formula  symmetry  system  measured  theory  remark  result
PtRhVW  #47  -  -  PET-OMat-S (machine-learned potential)  -  lowest zone-centre optic mode frequency (negative when imaginary) 87.96 1/cm
KLi2SbS4  I-42m  -  -  GGA-PBEsol  without LO-TO splitting  highest-frequency Γ mode without LO–TO splitting 373 1/cm
BaO$_3$Ti  #148  -  BaO3Ti (R3m): volume 12.85 Å³/atom (diffraction)  PET-OMat-S (machine-learned potential)  -  cell volume per atom 15 Å3/atom
BrClF$_4$HfK$_2$  #8  at 1.5 GPa  -  BLYP  -  cell volume per atom 22 Å3/atom
chalcopyrite ZnGeP2  I-42d  -1.5% biaxial strain in the (001) plane, other dimensions held  -  r²SCAN  -  energy relative to the unstrained structure 5.598 meV/atom; half-trace of the in-plane stress tensor (compression negative) -3.109 GPa
HfMoNb2Ge2  I4mm  -  -  GGA-PBEsol  doubtful: the cell is unstable against strain in DFT  elastic stiffness constant C$_{11}$ 164.2 GPa; elastic stiffness constant C$_{12}$ 201.8 GPa; elastic stiffness constant C$_{13}$ 132.6 GPa; elastic stiffness constant C$_{33}$ 325.7 GPa; elastic stiffness constant C$_{44}$ 39.83 GPa
ordered Ga$_{0.5}$Al$_{0.5}$N  #115  at 5 GPa  -  PET-MAD-S 1.6+D3(BJ) (machine-learned potential)  -  cell volume per atom 11 Å3/atom
CuHgNaSe$_4$Sn  #82  -  -  GGA-PBEsol  -  cell volume per atom 27 Å3/atom
HfIn$_2$O$_5$  #63  -  -  GGA-PBEsol  -  bulk modulus B$_0$ 158 GPa
B$_3$GaN$_4$  #215  -  -  PBEsol+D4  -  cell volume per atom 7 Å3/atom
InAl5P3Sb3  P3m1  -  -  vdW-DF-cx  -  calculated energy band gap 0.0 eV
GePb2Si2C4Sn  P1  +0.5% uniaxial strain along [001]  -  HSE  -  calculated energy band gap 1.1 eV
Zr3Ti3Ga2P  P-62m  -  -  PET-OMat-S (machine-learned potential)  -  cell volume per atom 18 Å3/atom
Cl$_5$Fr$_2$NbSe  #107  -  -  r2SCAN+D3(BJ)-ATM  -  conduction-band effective mass 2.30 m_0
MgCd2SeTe2  P3m1  -  -  GGA-PBEsol  -  reciprocal of the direction-averaged inverse hole effective mass 0.211 m_0; shear modulus (VRH average) 14.10 GPa; Hill Young's modulus E$_H$ 38.05 GPa; elastic stiffness constant C$_{11}$ 66.32 GPa; elastic stiffness constant C$_{12}$ 33.28 GPa
Ca4N2Se  Cmcm  -  -  r²SCAN  -  lattice parameter a 3.727 Å; cell parameter along the b axis 12.22 Å; c 12.12 Å; D$_{calc}$ 3.216 g cm⁻³; average nearest-neighbor distance ⟨d$_{NN}$⟩ 2.483 Å